Simulation summary

[HSE06 hybrid DFT] HfAuAg (P4/mmm): calculated band-gap energy = 0.0 eV
[HSE06 hybrid DFT] inverse trirutile Cr2WO6 (P42/mnm) (remark: not the ground state): calculated band-gap energy = 2.3 eV
[HSEsol] YFBr2 (Immm), nanosheet, 4L: calculated band-gap energy = 4.8 eV
[MS-B86bl] Ga2PSb (Cm), (010)-oriented surface, 10.2 Å thick film: calculated band-gap energy = 0.9 eV
[HSE06 hybrid DFT] ZrNi2Si6 (Immm): calculated band-gap energy = 0.0 eV
[HSE06 hybrid DFT] Sc2MnRh3 (Cmmm), (010) surface, 6.6 Å film: calculated band-gap energy = 0.0 eV
[HSE06 hybrid DFT] Cd2SnO4 (cadmium stannate) (C2/m): calculated band-gap energy = 1.9 eV
[r2SCAN+D3(BJ)] HfTiS2Se2 (Pm) (remark: doubtful: the gap is so narrow that the bands may be crossed or inverted): calculated band-gap energy = 0.1 eV
[HSE06 hybrid DFT] IrNiSi (F-43m): calculated band-gap energy = 0.0 eV
[LAK] BaHfAs2O8 (C2/m): calculated band-gap energy = 4.8 eV
[r2SCAN meta-GGA] Li9Mg2CoO3 (P-3m1) (remark: doubtful: the run may have ended in a false, metastable or unconverged electronic or spin state): calculated band-gap energy = 0.0 eV
[DFT-LDA] LaScTi2O6 (R3): calculated band-gap energy = 0.0 eV
[HSE03] SnPt2STe2Se3 (Cm): calculated band-gap energy = 0.4 eV
[EV93] BaSr2La4O9 (R3): calculated band-gap energy = 3.7 eV
[HISS] orthorhombic lanthanum titanium trioxide (Pnma), (100)-oriented surface, 8.4 Å thick film: calculated band-gap energy = 0.0 eV; vs experiment: bulk LaTiO3 (orthorhombic perovskite, Pbnm, Pnma): band gap 0.2 eV
[HSE06 hybrid DFT] Ta3Ru4Al (R-3m), (11-20) surface, 10.9 Å film: calculated band-gap energy = 0.0 eV
[DFT-LDA] romarchite (tin monoxide), nanosheet, 1-layer-thick film: calculated band-gap energy = 3.0 eV; vs experiment: SnO (P4/nmm): optical gap 4.2 eV (nanostructure, 1 layer, electron energy-loss onset)
[r2SCAN0] Cu4Hg2Si2Te7S (P1): calculated band-gap energy = 1.9 eV
[r2SCAN meta-GGA] PtB (platinum monoboride), (100) thin film, thickness ~8 Å, Co replacing the outermost Pt atoms: calculated band-gap energy = 0.0 eV
[GGA-PBEsol] VCo2NiSi5 (Imm2), (100)-oriented surface, 3.7 Å thick film: calculated band-gap energy = 0.0 eV
[GGA-PBEsol] CrRu2 (C2/m): calculated band-gap energy = 0.0 eV
[HSE06 hybrid DFT] Sn2O3 (tin sesquioxide) (R-3): calculated band-gap energy = 3.2 eV
[HISS] InGa4P5 (R3m), (11-20)-oriented surface, 3.9 Å thick film: calculated band-gap energy = 2.8 eV
[DFT-LDA] Fe2PdNi6 (C2/m), (001)-oriented surface, 14.3 Å thick film: calculated band-gap energy = 0.0 eV